GGA-PBEsol run on BaBi₂ (space group Fd3̄m) finished: volume per atom = 35.1 Å³ per atom
r2SCAN meta-GGA run on Nb₈Mn (space group I4/mmm) finished: volume per atom = 17.2 Å³ per atom
optB88-vdW run on HfZrRuCo (space group F4̄3m) finished: volume per atom = 16.6 Å³ per atom
MACE-MPA-0 (machine-learned potential) run on MoRhCoCu (space group F4̄3m) (remark: not the ground state) finished: volume per atom = 13.2 Å³ per atom
MACE-MPA-0 (machine-learned potential) run on α-Ga₄GeO₈ finished: volume per atom = 11.3 Å³ per atom [observed: volume = 10.84 Å³/atom (diffraction)]
PET-OMat-S+D3(BJ) (machine-learned potential) run on GaAlSe₃ (space group Cmc2₁) finished: volume per atom = 22.6 Å³ per atom
r2SCAN meta-GGA run on MnFe₃Ni₁₂ (space group P4/mmm) finished: volume per atom = 10.9 Å³ per atom
SevenNet-0 (machine-learned potential) run on ScAg₄Sn (space group F4̄3m) finished: volume per atom = 20.1 Å³ per atom